DFT results

1. Li2SnN2 (P-3m1, #164), (10-11) surface plane, 5.1 Å thick film: revTPSS ionization energy 3.75 eV
2. chalcopyrite AgInSe2 (I-42d), (110) surface, 10.9 Å film: PBE+D3(BJ) ionization energy 5.62 eV
3. Ruddlesden-Popper Ba2SnO4 (I4/mmm), (001) surface, 6.6 Å film: HSE06@PBE ionization energy 4.88 eV
4. rock-salt magnesium selenide (Fm-3m, #225), (0 0 1) surface plane, 8.2 Å thick film: HSE06@PBE ionization energy 5.92 eV
5. indium monotelluride (C2/m, #12), (1 1 0) surface plane, 12.4 Å thick film: WC ionization energy 4.99 eV
6. KNaSe (Pnma, #62), (1 0 0) surface plane, 8.1 Å thick film: HSE06@PBE ionization energy 4.12 eV
7. Ga2AlSb3 (P3m1, #156), (11-20) surface plane, 4.3 Å thick film: LDA ionization energy 5.10 eV
8. SnBiSbTe4 (P21/m, #11), sheet, 2L: LDA ionization energy 4.92 eV
9. SnSeS (Imma, #74), (1 1 0) surface plane, 10.6 Å thick film: PBEsol ionization energy 5.82 eV
10. ordered Ge0.5Si0.5O2 (P21, #4), (1 0 0) surface plane, 4.4 Å thick film: PBE0@PBE ionization energy 10.15 eV
11. gallium(II) sulfide (R-3m, #166), sheet, 1-layer: revPBE+D3(BJ) ionization energy 6.17 eV; vs lab value: GaS (P63/mmc): ionisation energy = 6.5 eV (ultraviolet photoemission in ultrahigh vacuum)
12. InGaAlP3 (Imm2, #44), (0 1 0) surface plane, 5.9 Å thick film: r2SCAN+rVV10 ionization energy 5.55 eV
13. AlInN2 (P4/mmm), (110) surface, 8.8 Å film: revTPSS ionization energy 3.71 eV
14. SrCuO2 (Cmcm, #63), (0 0 1) surface plane, 3.9 Å thick film: PBEsol ionization energy 4.23 eV
15. CuI (P3m1), sheet, 3 layers: LDA ionization energy 4.80 eV; vs lab value: CuI (F-43m): ionisation energy = 5.2 eV
16. CuPt-ordered In0.5Ga0.5Sb (R3m, #160), (11-20) surface plane, 6.7 Å thick film: r2SCAN+D4 ionization energy 4.77 eV
17. TiGe2O6 (C2, #5), (0 0 1) surface plane, 5.9 Å thick film: HSE06 ionization energy 8.96 eV
18. wurtzite InAs (P63mc), (11-20) surface, 12.9 Å film: PBE ionization energy 4.94 eV; vs lab value: InAs (F-43m): ionisation energy = 5.3 eV (photoemission threshold)
19. tantalum pentoxide (Cmmm, #65), (0 1 0) surface plane, 6.6 Å thick film: HSE06@PBE ionization energy 6.85 eV
20. Ga5P2As3 (Imm2), (100) surface, 7.9 Å film: HSE06@PBE ionization energy 5.51 eV
21. MnBi2Te4 (R-3m, #166), sheet, 2L: optB88-vdW ionization energy 4.72 eV
22. BiSbSeTe2 (R3m, #160), sheet, 2L: PBEsol+D3(BJ)+SOC (remark: doubtful) ionization energy 4.96 eV
23. zinc germanium nitride (P21/c, #14), (0 1 0) surface plane, 6.4 Å thick film: LDA ionization energy 6.12 eV
24. Li2ClBr (P3m1), (11-20) surface, 4.0 Å film: HSE06 ionization energy 8.37 eV